DFT results

[r2SCAN+rVV10] YCl3 (R-3c): density = 2.96 g/cm³, energy relative to competing phases = 20 meV/atom, cohesive energy (E_coh) = 4.75 eV per atom; vs observed: YCl3 (C2/m): density 2.67 g/cm³, cohesive energy 4.64 eV per atom (heats of formation)
[r2SCAN] BaSbO3 (R-3) (remark: without LO-TO splitting): highest phonon wavenumber at q = 0 (without LO–TO splitting) = 606 cm^-1; vs observed: BaSbO3 (breathing-distorted cubic perovskite, Fm-3m): highest zone-centre phonon 672 cm⁻¹ (powder, Raman scattering)
[r2SCAN] Sr2Pt2Cd (Immm): volume = 25 Å³ per atom; vs observed: volume 24.86 Å³/atom (293 K, diffraction)
[r2SCAN] VFeSb (F-43m): shear modulus μ = 42.7 GPa, Young's modulus E = 105 GPa
[r2SCAN+rVV10] In3AsSe3 (Cm): energy relative to competing phases = 0 meV/atom
[r2SCAN+rVV10] LiZnGe (P4/nmm): volume = 17 Å³ per atom; vs observed: LiZnGe (P-6m2): volume 16.49 Å³/atom (diffraction)
[r2SCAN+rVV10] CrO(OH) (Cmc21): magnetic moment per atom = 0.0 μ_B/atom
[r2SCAN+rVV10] AgWO2I2 (I-4m2) (remark: the magnetic order is undecided): magnetic moment per atom = 0.0 μ_B/atom
[r2SCAN] La2NiGa10 (I4/mmm): formation energy per atom = -0.5 eV per atom
[r2SCAN+rVV10] BeIn2Te4 (I-42m): conduction-band effective mass = 0.26 m_e
[an independent-particle absorption spectrum (r2SCAN+rVV10, shifted to HSE06's gap)] Cs4ZrTe3Se (P21/m): birefringence (λ = 589 nm) = 0.112, refractive index at a wavelength of 589 nm = 2.33, calculated absorption onset relative to the band gap = 0.09 eV
[HSE06] YSbO2I2 (Cm): calculated electronic band gap = 3.0 eV
[HSE06] La6WO12 (R-3): calculated smallest valence-to-conduction band separation at the same k-point = 4.63 eV
[HSE06] Ba2PdPtH6 (I4/mmm): calculated electronic band gap = 0.5 eV
[PBEsol] C15 LaNi2 (Fd-3m): PBEsol orientation-averaged coefficient of linear thermal expansion α at 300 K in the full quasiharmonic approximation = 15.6 ppm/°C, fraction of the positive thermal expansion canceled by negative-Grüneisen modes at 300 K (PBEsol) = 0.0 %
[HSE06] Bi2WO6 (Fmm2) (remark: without LO-TO splitting): highest phonon wavenumber at q = 0 (without LO–TO splitting) = 842 cm^-1; vs observed: Bi2WO6 (orthorhombic Aurivillius, Pca21): highest zone-centre phonon 816 cm⁻¹ (powder, 300 K, Raman)